DFT results

When HgS (P3221) is measured, the band gap is 2.0 eV. r2SCAN+D3(BJ) gives wurtzite HgS in P63mc (started as wurtzite) a calculated band-gap energy of 0.00 eV.
GGA-PBE gives Al2CoRu in P4mm, tetragonal a cell volume per atom of 12.7 Å3/atom.
GGA-PBE predicts that Co3GeNb3Si2 in P-62m, hexagonal has an E_form of -0.54 eV/atom.
GGA-PBEsol predicts that wurtzite TeZn in P63mc, hexagonal (ε_[0001] = -2%, uniaxial) (remark: doubtful) has a ⟨ε⊥⟩ of 0.481 %.
r²SCAN predicts that ordered Hf0.25Zr0.75SiO in I4mm, tetragonal has a cell volume per atom of 13.1 Å3/atom.
PET-OMAD-S (machine-learned potential) predicts that BInN2 in R3m, rhombohedral has a min. optical phonon freq. at Γ (imag. as negative) of 192.8 1/cm.
MACE-MPA-0 (machine-learned potential) gives HfWO4 in Pc a min. optical phonon freq. at Γ (imag. as negative) of 84.09 1/cm.
GGA-PBEsol predicts that ordered NiGe0.5Si0.5 in P21/m, monoclinic (under biaxial strain of -1% in the (001) plane) has a longest Ni bond length in the first coordination shell of 2.802 Å and an out-of-plane strain ε⊥ for the (001) orientation of 1.053 %.
revTPSS gives NbO6Pb2Sb in P4/mmm, tetragonal a density of states N(E) averaged over approximately EF ± 0.2 eV of 0.212 states/eV per atom.
In the lab, O2Si (amorphous) shows an electron mass of 0.5 m_e (film, tunnelling effective mass, thermally grown thin oxide, Fowler-Nordheim tunnelling). GGA-PBEsol gives O2Si in Ama2, orthorhombic (ε_biax = +2% in the (100) plane, all other strains zero) an electron effective mass m* of 0.57 m_e.
GGA-PBEsol predicts that SnGe in P63/mmc has a mean Fermi velocity ⟨vF⟩ of 9.530 10⁵ m/s.
GGA-PBE predicts that VP2O7 in P21 (+2.4% biaxial strain in the (100) plane) has a total magnetic moment per atom of 0.10 μB/atom.
r²SCAN gives GeSi3Sn2 in Imm2, orthorhombic (ε_[001] = +0.8%, uniaxial) a cell volume per atom of 25.0 Å3/atom.
GGA-PBEsol gives ZrSiC2 in P63mc a volumetric mass density of 4.531 g/cm³, an avg. NN distance rNN of 1.971 Å, a lattice parameter a of 3.286 Å and a mean distance d_avg of the 4 nearest atoms from the Zr site of 2.143 Å.
PET-OMat-S (machine-learned potential) predicts that AgGa2Ti in P4/mmm, tetragonal has a c44 of 51.07 GPa, an isotropic Poisson ratio (VRH) of 0.294, an isotropic aggregate VP of 4.739 km/s, a S-wave velocity of the polycrystalline material of 2.560 km/s and a Debye temperature derived from elastic moduli of 335.1 K.
PET-OMAD-S (machine-learned potential) gives ordered Ta0.5Nb0.5C in P-6m2, hexagonal (under biaxial strain of -1.2% in the (10-10) plane) an energy difference ΔE with respect to the unstrained lattice of 6.295 meV/atom and a ⟨σ∥⟩ (tension positive) of -7.651 GPa.